Substitutional Ta on the Al site in rhombohedral lanthanum aluminate (1 in 8) was studied in r²SCAN (remark: doubtful), where its substitution energy equals 4.45 eV.
Within r²SCAN, Ge2Sn4S4TeSe (space group Cm) is found to have a hole eff. mass (directional harmonic avg.) of 0.265 m₀.
ScGeO(100) (space group P4/nmm) (3.7 Å film) was studied in GGA-PBEsol, where its calculated band gap equals 0.00 eV.
The (11-20) surface of Ru2RhCoAl4 (space group R3m) (6.2 Å film) was studied in GGA-PBEsol, where its surface energy σ equals 2.51 J/m².
Within HSE, substitutional Te on the Sb site in In2Al2As3Sb (space group P3m1) (1 in 4) is found to have a calculated maximum gap around the Fermi energy of 0.871 eV and a calculated electronic gap between occupied and empty levels of 0.000 eV.
Within PET-OMat-S (machine-learned potential), Pt substituting for Ge in α-quartz GeO2 (space group P3121) (1 in 9) is found to have a substitution energy of 6.43 eV.
Within HSE, CdGa4Bi4S(010) (space group R3m) (4.4 Å film) is found to have an EA of 3.46 eV.
Within r²SCAN, the (101) surface of CsRh2As2 (space group I4/mmm) (11.5 Å film) is found to have a D(E) averaged from about 0.2 eV below to about 0.2 eV above E_F of 0.448 states/eV per atom.
MnNiSTe (space group R3m) was studied in TM, where its net magnetization equals 0.89 μB per atom.
Within GGA-PBEsol, Na6H2Cl3F (space group Cm) is found to have a calculated band gap of 3.51 eV.
WPt3Ni (space group C2/c) was studied in GGA-PBEsol, where its mean atomic volume equals 14.2 Å³/atom.
Within mBEEF, Ag2Cu4O7F (space group C2) (far pair) is found to have a D(E) averaged from about 0.4 eV below to about 0.4 eV above E_F of 0.431 states/eV per atom.
Within SevenNet-l3i5+D3(BJ) (machine-learned potential), Al substituting for Cd in BaCdOSe (space group P63mc) (1 in 8) is found to have a substitution energy of -1.60 eV.
Ni3AgSn2Bi(010) (space group Cm) (6.3 Å film) was studied in HISS (remark: doubtful: it includes the strain energy of another functional's geometry), where its surface energy σ equals 0.97 J/m².
Within MS1, Na substituting for Ca in a sheet of CaS2O6 (1 in 4) is found to have a work function Φ of 8.12 eV.
Within r²SCAN, BaCo2S3 (space group Cmcm) is found to have a D(E) averaged from about 0.4 eV below to about 0.4 eV above E_F of 0.523 states/eV per atom, a near-E_F spin polarization of 0.70 % and a maximum atom-resolved spin moment of 1.966 μ_B.
BaBiSb (space group C2/c) was studied in r²SCAN, where its bulk modulus equals 41 GPa.
Within r²SCAN, a neutral Pt-on-Sc antisite (site 2 of 2) in Sc3HfPt12 (space group P4/mmm) (32-atom cell, from the pure elements) is found to have a defect formation energy of 4.97 eV.
SrMgPd2Ga (space group I-4m2) was studied in r²SCAN+SOC, where its mean atomic volume equals 20.9 Å³/atom.
Substitutional Zr on the Ti site in SrTiIr (space group P4/nmm) (1 in 8) was studied in r²SCAN, where its substitution energy equals 0.10 eV.
Within HSE, CrVP2O8F2 (space group P-1) is found to have a calculated maximum gap around the Fermi energy of 1.844 eV, a calculated electronic gap between occupied and empty levels of 1.844 eV and a maximum atom-resolved spin moment of 2.580 μ_B.
Within r²SCAN, AlGaBi2V4O16 (space group P1) (remark: doubtful) is found to have a conduction-band effective mass of 2.37 m₀.
Y3NiSn5(10-10) (space group P-62m) (6.6 Å film) was studied in r²SCAN, where its D(E) averaged from about 0.2 eV below to about 0.2 eV above E_F equals 0.479 states/eV per atom.
La2AlGaO6 (space group P21/c) was studied in GGA-PBEsol, where its bulk modulus equals 182 GPa.
Within PET-MAD-S 1.6 (machine-learned potential), TiPdGe (space group P-62m) is found to have a mean atomic volume of 15.5 Å³/atom. In the lab, it shows a volume of 15.52 Å³/atom (293 K, diffraction).
Within r²SCAN+rVV10, substitutional Pb on the vanadium site in Ca3VN3 (space group Cmcm) (1 in 4) is found to have a substitution energy of 4.68 eV.
Mg2TeO5 (space group C2/c) was studied in revPBE0, where its calculated maximum gap around the Fermi energy equals 5.367 eV and its calculated electronic gap between occupied and empty levels equals 5.367 eV.
Within HSE, Zr2Al3(100) (space group Fdd2) (4.8 Å film) is found to have a calculated band gap of 0.00 eV.
Zr2TaSi2(100) (space group P4/mbm) (10.2 Å film) was studied in r²SCAN+SOC, where its D(E) averaged from about 0.2 eV below to about 0.2 eV above E_F equals 0.803 states/eV per atom.
Within r²SCAN, Mg3Au12In (space group P4/mmm) is found to have a D(E) averaged from about 0.4 eV below to about 0.4 eV above E_F of 0.306 states/eV per atom.
TaTiV2Si2 (space group P4mm) was studied in LAK (remark: doubtful: it includes the strain energy of another functional's geometry), where its mixing energy relative to TaVSi and TiVSi in the P4/nmm structure equals -18.39 meV per atom.
Al substituting for In in Sr5InGe2 (space group Fmmm) (1 in 4) was studied in r²SCAN, where its lattice parameter a equals 11.76 angstrom, its b lattice parameter equals 11.77 angstrom, its cell length c equals 16.25 angstrom, its mean dopant–neighbour distance over the 8 closest atoms equals 3.561 angstrom and its relative change in volume per atom equals -0.410 %.